According to SCAN0, K2BaSnI6 in No. 146 has a calculated widest gap near the Fermi level of 4.489 eV and a calculated gap between filled and empty levels of 4.489 eV.
According to HSE06 hybrid DFT, the (001) surface of trirutile-type nickel tantalate (18.0 Å film) (remark: doubtful) has a calculated band gap of 3.95 eV.
At the HSE06 hybrid DFT level, Pb substituting for Ag in orthorhombic AgCNS in Pnnm (1 in 8) shows a calculated widest gap near the Fermi level of 2.258 eV, a calculated gap between filled and empty levels of 1.147 eV, a net spin moment of the cell of 1 μB and a largest spin moment on one atom of 0.163 μB. Experimentally, AgCNS (C2/c) has a band gap of 3.4 eV (powder, nanostructure, diffuse reflectance).
According to DFT (PBEsol), the (100) surface of KPbF2Br in No. 63 (11.9 Å film) has a calculated smallest direct gap of 3.949 eV.
At the HSE06 hybrid DFT level, the (010) surface of Rb2AgNbS4 in No. 70 (13.5 Å film) shows an electron affinity of 2.76 eV.
According to MS2, an As substitutional on Si (10-fold site) in Co2AuSi4 in No. 166 (1 in 16) (remark: doubtful: it includes the strain energy of another functional's geometry) has a substitution energy of 0.25 eV.
According to v2-sregTM, Sn substituting for Al (10-fold site) in Zr2Al3 in Fdd2 (1 in 18) has a density of states within about 0.4 eV of the Fermi level of 0.526 states/eV per atom.
According to mBEEF, Cu6ZnGa in No. 187 has a density of states within about 0.4 eV of the Fermi level of 0.280 states/eV per atom.